Calculated properties

r2SCAN meta-GGA predicts that stannite-type Cu<sub>2</sub>CdSiTe<sub>4</sub> has a calculated electronic band gap of 0.7 eV.
Measurements on TlI (Pm-3m) find a volume of 36.99 Å³/atom (diffraction). DFT (PBEsol) gives CsCl-type thallium monoiodide (Pm-3m, #221) a volume per atom of 35 Å³/atom.
rev-vdW-DF2 predicts that CdGeO<sub>2</sub> (Pnma, #62) has a CBM effective mass of 0.81 m_e.
Experiment gives Al2S3 (α, P61) a band gap of 4.1 eV (300 K). HSE06 hybrid DFT gives dialuminum trisulfide (Al<sub>2</sub>S<sub>3</sub>) (R-3c, #167) a calculated electronic band gap of 3.4 eV.